| Formula | Space group | Case | Theory | Volume [Å³ per atom] | measured |
|---|---|---|---|---|---|
| ordered Cd0.5Hg0.5Se | P-4m2, no. 115 | - | LDA | 28 | - |
| NbTaMo | I4mm, no. 107 | - | SevenNet-l3i5 (machine-learned potential) | 17 | - |
| zincblende InP | F-43m, no. 216 | [111] axis strained uniaxially by +1% | Vashishta (force field) | 25 | unstrained InP (F-43m): volume 25.03 Å³/atom (diffraction) |
| Ba | Im-3m | at 4.5 GPa | PBEsol | 42 | Ba (Im-3m) at ambient pressure: volume 62.50 Å³/atom (5 K, diffraction) |
| WAl5 | P6_322, no. 182 | - | PBEsol | 15 | - |
| ordered PbSe0.25S0.75 | Pm-3m, no. 221 | - | PBEsol | 26 | - |
| hcp Sc | P6_3/mmc, no. 194 | external pressure of 3 GPa | PBE | 23 | Sc (P63/mmc) at ambient pressure: volume 24.97 Å³/atom (diffraction) |
| α-Ti | P6_3/mmc, no. 194 | external pressure of 1.5 GPa | r2SCAN | 17 | Ti (P63/mmc) at ambient pressure: volume 17.66 Å³/atom (diffraction) |
| TiTa2NbGe4 | I-4m2 | - | PET-OMAD-S (machine-learned potential) | 17 | - |
| RuIr | P4/mmm, no. 123 | - | PBEsol | 14 | - |
| ordered Ta0.5Nb0.5N | P4/mmm, no. 123 | - | vdW-DF-cx | 11 | - |
| antifluorite Rb2S | Fm-3m | +1.2% biaxial strain in the (110) plane | PBEsol | 38 | unstrained Rb2S (Fm-3m): volume 37.31 Å³/atom (diffraction) |
| BPS4 | I-4, no. 82 | - | MACE-MPA-0 (machine-learned potential) | 19 | BPS4 (I222): volume 22.15 Å³/atom (diffraction) |
| fluorite-type PtGa2 | Fm-3m, no. 225 | - | rSCAN | 17 | volume 17.21 Å³/atom (diffraction) |
| ordered GaAs0.75Sb0.25 | P3m1, no. 156 | - | PBEsol | 24 | - |
| wurtzite ZnO | - | (0001) plane strained biaxially by -0.5% | RPBE | 13 | unstrained ZnO (P63mc): volume 11.80 Å³/atom (diffraction) |